DFT results

We ran hybrid DFT (HSE06) on NaAcSeTe (space group R3m) and found that its calculated energy band gap is 2.68 eV. We ran DFT (LDA) on In3GaPSb3 (space group Amm2) and found that its E_f is -0.07 eV atom⁻¹. We ran GFN1-xTB (tight binding) on W8Hg (space group I4/mmm) (+3.6% uniaxial strain along [001]) and found that its elastic strain energy is 15.14 meV/atom and its uniaxial stress σ (positive in tension) is 7.568 GPa. When InAlP2 (space group I-42d) ((001) plane strained biaxially by -3%) is calculated with hybrid DFT (HSE06), the lowest q = 0 optical phonon frequency ν_opt (minus sign if imaginary) is 83.02 cm^-1. We ran DFT (r2SCAN) on aluminium thiophosphate (AlPS4) (space group I-4) ((001) plane strained biaxially by +0.5%) and found that its strain along the (001) plane normal is -0.523 %. When ScInN2 (space group C2/m) is calculated with DFT-PBEsol (remark: without LO-TO splitting), the highest-frequency Γ mode without LO–TO splitting is 584 cm^-1. We ran DFT-PBEsol on In2AlNAs2 (space group I-4m2) ((001) plane strained biaxially by +1%) and found that its mean atomic volume is 21.8 Å3/atom. We ran PET-OMat-S (machine-learned potential) on TiAuZn (space group P4mm) and found that its K_0 is 112 GPa. When ZnInAlSe3Te (space group P1) is calculated with GW (G0W0 from r2SCAN), the calculated energy band gap is 2.46 eV. We ran r2SCAN+D3(BJ) on silicon(IV) oxide (SiO2) (space group I-42d) and found that its mean atomic volume is 14.5 Å3/atom. In experiments on SiO2 (P3221), the volume is 12.56 Å³/atom (diffraction). When CaBiO3 (space group R3) (under 10 GPa pressure) is calculated with DFT (r2SCAN), the ΔV/V_0 is -8.557 %. We ran hybrid DFT (HSE06) on MnPt2Ga (space group P4/mmm) (remark: not the ground state) and found that its DOS near E_F (about ±0.2 eV) is 0.220 states/eV per atom, its spin polarisation of the electronic states near the Fermi level is -3.27 % and its maximum local spin moment is 4.385 μB.